Simulation summary

According to r2SCANh, BeAlSiO4(OH) (P21/c) has a volume per atom of 9 A^3/atom. Measurements on BeAlSiO4(OH) (P21/c) find a volume of 8.67 Å³/atom (diffraction).

According to B3LYP, BiO(IO$_{3}$) (Pca2$_{1}$) has a calculated band gap E$_{g}$ of 4.3 eV. In the lab, BiO(IO3) (Pca21) shows an optical gap of 3.2 eV (powder, indirect, hydrothermal 24 h, 30 nm crystallites, diffuse reflectance Tauc plot).